Calculated properties

When AgAuZn2 (Fm-3m) is calculated with r2SCAN, the cell volume per atom is 15.5 Å³/atom. In the lab, it shows a volume of 15.60 Å³/atom (diffraction).
When Nb6OsAl (Pm-3, #200) is calculated with r2SCAN, the magnetic moment is 0.00 μB/atom.